Calculated properties

GGA-PBEsol predicts that nitrogen incorporated on the oxygen sublattice in FrBe2BO3F2 in R32 (1 in 12) has a net spin magnetisation per cell of 1 μB and a largest atomic spin magnetic moment of 0.463 μB.
GAM predicts that the (100) surface of LaInO in P4/nmm (4.0 Å film) has a calculated band gap Eg of 0.0 eV.
MS0 predicts that a (11-20)-cut slab of NaAcTe2 (about 9 Å thick ({110} on the underlying cubic axes), with Bi for the outermost Ac) has an IP of 5.3 eV.
LDA predicts that the (001) surface of CdTe in Pnma (15.3 Å film) has an IP of 5.4 eV. In the lab, CdTe (F-43m) shows an ionisation energy of 5.78 eV.
evGW0@r2SCAN predicts that CaAg2GeS4 in I222 has a median optical transition energy of 6.592 eV.
GGA-PBEsol predicts that the (11-20) surface of BaLaPd2P2 in P-3m1 (4.2 Å film) has a surface energy γ of 1.2 J/m^2.
HSE06 predicts that Au substituting for In in CuInTe2 in I-42d (1 in 8) has a calculated largest eigenvalue gap in the neighborhood of the Fermi level of 0.785 eV and a calculated energy gap between occupied and unoccupied states of 0.000 eV. In experiments on undoped CuInTe2 (I-42d), the band gap is 1.06 eV.
LDA predicts that a 2D sheet of CoAsO4 in C2/m (4 layers) has an IP of 7.4 eV.
r²SCAN predicts that chromium incorporated on the cadmium sublattice in stannite copper cadmium germanium selenide in I-42m (1 in 4) has a net spin magnetisation per cell of 4 μB and a largest atomic spin magnetic moment of 3.684 μB.
HSE06 predicts that tin incorporated on the gold sublattice in L12-ordered Au3Cu (1 in 24) has an energy of substitution of 0.0 eV.
r²SCAN predicts that the (100) ScCoBN surface in P4/nmm (8.2 Å film) has a workfunction of 4.0 eV.
HSE06+D3(BJ) predicts that antimony incorporated on the tellurium sublattice in Hf3S5Te in P3m1 (1 in 4) has an energy of substitution of 1.4 eV.